First-principles data

When Rb2Na2Pb4SbAs3 (Cm) is calculated with DFT-HSE06, the unit-cell parameter a is 25.54 Å, the b-axis lattice constant is 4.356 Å, the c-axis lattice parameter is 7.537 Å, the theoretical density is 5.767 g/cm^3, the mean nearest-neighbour distance is 2.958 Å and the lattice angle β of the conventional cell is 107.0 deg.

When BaSrScFeO6 (F-43m) is calculated with DFT-PBEsol (remark: not the ground state), the incompressibility is 163 GPa.

We ran DFT-HSE06 on La5RuSe4 (I4/m) and found that its DOS near EF (about ±0.2 eV) is 0.587 states/eV per atom.

We ran AM05 on Pb2RuTaO6 (P4/mmm) (+1% equibiaxial strain in (110)) and found that its DOS near EF (about ±0.2 eV) is 0.358 states/eV per atom, its spin polarization around the Fermi energy is -23.54 % and its maximum site-projected spin moment is 0.558 Bohr magnetons.

We ran DFT-r2SCAN on B3Al5As3Sb5 (R3m) and found that its atomic volume is 22.9 A^3/atom.

When AgCuAu2Sn2 (Immm) (uniaxial strain ∥ [100]: -1%) is calculated with DFT-PBEsol, the atomic volume is 18.7 A^3/atom.

When Ti3Co13 (P-6m2) is calculated with PBEsol+DMFT, the largest persistent d-electron local moment in the paramagnet is 0.556 Bohr magnetons, the maximum short-time (τ = 0) d-shell moment is 1.615 Bohr magnetons and the quasiparticle mass enhancement factor m*/mb is 1.745.

We ran DFT-PBEsol on NaLuTe2 (R-3m) and found that its atomic volume is 29.7 A^3/atom.

When CaIn2SiO6 (Cc) (-3.6% equibiaxial strain in (001)) is calculated with DFT-PBEsol, the atomic volume is 12.4 A^3/atom.

When V5Al (C2/m) (on the lattice of Cr5Al) is calculated with DFT-HSE06, the computed VBM–CBM gap is 0.00 eV.

We ran AM05 on LiBa2AgP2 (P-6m2) and found that its incompressibility is 49 GPa.

When Ag2HgSiSeTe3 (Cm) is calculated with DFT-r2SCAN, the formation energy from the elements is -0.18 eV/atom.

When SnGe2SeTe2 (Cm) is calculated with DFT-r2SCAN, the atomic volume is 28.3 A^3/atom.

When C2H4N4 (Cc) is calculated with rVV10, the unit-cell parameter a is 4.555 Å, the b-axis lattice constant is 12.57 Å, the c-axis lattice parameter is 7.017 Å, the theoretical density is 1.453 g/cm^3, the mean nearest-neighbour distance is 1.179 Å and the lattice angle β of the conventional cell is 106.9 deg.

We ran r²SCAN+D4 on In2SeS (P-6m2) (+2% biaxial strain in the (0001) plane) and found that its computed direct band gap is 0.641 eV.

When LiCuIn2Se4 (I-42m) is calculated with DFT-r2SCAN, the atomic volume is 25.3 A^3/atom.

When Sn2CdO3 (P21/m) (on the lattice of Sn2ZnO3) is calculated with r²SCAN+rVV10, the computed VBM–CBM gap is 0.00 eV.

We ran r²SCAN+D3(BJ)+SOC on C8H6N2O2Te4 (P-1) (-3% equibiaxial strain in (010)) and found that its DOS near EF (about ±0.4 eV) is 0.085 states/eV per atom.

We ran MS1 on SnGe2 (P6222) and found that its DOS near EF (about ±0.2 eV) is 0.448 states/eV per atom.

When CdHfNbC (P2/m) is calculated with r²SCAN+SOC, the atomic volume is 16.5 A^3/atom.

We ran RPA@r²SCAN on AgIrS2 (P-3m1) and found that its formation energy from the elements is -0.31 eV/atom.

We ran DFT-HSE06 on Hf6SnBi2 (P-62m) (uniaxial strain ∥ [0001]: +3%) and found that its DOS near EF (about ±0.2 eV) is 0.294 states/eV per atom.

We ran DFT-PBEsol on SrO4 (strontium superoxide) (P2/m) and found that its GH is 13.94 GPa, its Young's modulus (Voigt–Reuss–Hill average) is 37.67 GPa, its ν_VRH is 0.351, its speed of sound (longitudinal, polycrystalline) is 4.201 km/s, its vt (polycrystal) is 2.012 km/s and its Debye temperature from elastic constants is 275.5 K.

We ran DFT (LDA) on CaH2 (calcium hydride) (Fm-3m) (+1% equibiaxial strain in (001)) and found that its atomic volume is 12.6 A^3/atom. When unstrained CaH2 (Pnma) is measured, the volume is 11.98 Å³/atom (diffraction).

When TaNbSe (I4mm) is calculated with r²SCAN+D3(BJ), the theoretical density is 10.48 g/cm^3, the mean nearest-neighbour distance is 2.708 Å, the unit-cell parameter a is 4.772 Å and the c-axis lattice parameter is 19.64 Å.

We ran r²SCAN+SOC on ZnZr4In5 (P4/mmm) and found that its atomic volume is 21.4 A^3/atom.

When Nb6C3N (R3) is calculated with PET-MAD-S 1.6 (machine-learned potential) (remark: without LO-TO splitting), the top zone-centre optical mode is 665 1/cm.

We ran DFT-r2SCAN on Y3Pd2In3 (P-62m) (-0.8% biaxial strain in the (0001) plane) and found that its DOS near EF (about ±0.2 eV) is 0.570 states/eV per atom, its total energy per atom referenced to zero strain is 1.342 meV atom⁻¹ and its average of the two in-plane principal stresses (tension taken as positive) is -1.004 GPa.

When Al4NAs3 (Amm2) (under 6 GPa) is calculated with DFT-r2SCAN, the atomic volume is 18.0 A^3/atom.

We ran DFT-PBEsol on Ta2Ru5Co (P4/mmm) ((100) plane strained biaxially by +3%, remaining dimensions unchanged) and found that its DOS near EF (about ±0.2 eV) is 1.236 states/eV per atom, its total energy per atom referenced to zero strain is 46.77 meV atom⁻¹ and its average of the two in-plane principal stresses (tension taken as positive) is 16.90 GPa.

When Ti2Co3NiAl10 (Amm2) (+0.8% uniaxial strain along [010]) is calculated with r²SCAN+rVV10, the DOS near EF (about ±0.4 eV) is 0.424 states/eV per atom.

We ran PET-OMat-S (machine-learned potential) on NbRe2Se2Te4 (P3m1) (remark: doubtful: it includes the strain energy of another functional's geometry) and found that its formation energy from the elements is -0.16 eV/atom.